Calculated properties

HgIn₂O₄ in Fd-3m by r2SCAN => Voigt–Reuss–Hill shear modulus 40.76 GPa, aggregate Young's modulus Y (VRH) 111.6 GPa, elastic constant C11 174.8 GPa, elastic constant C12 124.7 GPa, elastic constant C44 56.46 GPa
O₃Sb₂ in P6₃mc, external pressure of 8 GPa by PBEsol => me* 0.32 m₀
CuGa₄MnSe₈ in R3m, (0001) biaxial strain, ε = +4.5% by SevenNet-0 (machine-learned potential) => energy difference ΔE with respect to the unstrained lattice 29.76 meV per atom, mean in-plane stress (negative in compression) 4.622 GPa
AlAsIn₂N₂ in Cm by r2SCAN-L => near-Fermi-level density of states (DOS, window half-width ≈ 0.2 eV) 0.162 states/eV per atom
V2Ti4C3N3 in P3m1 by r2SCAN => volume per atom 9.7 Å^3/atom
B₅BiP₂Sb₂ in R3m by PET-OMat-S (machine-learned potential) => incompressibility 109 GPa
Cd₄Se₅Sn in I4/mmm, +1.5% axial strain in the [110] direction by PET-OMat-S (machine-learned potential) => energy difference ΔE with respect to the unstrained lattice 1.417 meV per atom, uniaxial stress (tension positive) 1.191 GPa
C₂CsCu in P4/mmm by SevenNet-0 (machine-learned potential) (remark: without LO-TO splitting) => maximum zone-center phonon frequency (no LO-TO splitting) 1908 cm^-1; vs observed: C2CsCu (P42/mmc): highest zone-centre phonon 1945 cm⁻¹ (powder, Raman)
AsTe in Fm-3m, +1% uniaxial strain along [001] by PBEsol+SOC => near-Fermi-level density of states (DOS, window half-width ≈ 0.2 eV) 0.509 states/eV per atom, average Fermi velocity 15.02 10⁵ m/s, energy difference ΔE with respect to the unstrained lattice 1.039 meV per atom, uniaxial stress (tension positive) 1.331 GPa
Cr₅NiTe₈ in P2/m, -1.5% equibiaxial strain in (001), other strain components zero by PBEsol => mean nearest-neighbor separation 2.641 Å, shortest bond length from Ni to its first coordination sphere 2.618 Å, distance from nickel to the furthest atom in its first coordination sphere 2.936 Å
C₈O₄Te₂ in Pnnm, (001) biaxial strain, ε = +2% by vdW-DF-cx => calculated min. direct gap 0.918 eV
Al₂IrMg₄Pt in P-6m2 by PBEsol => volume per atom 17.5 Å^3/atom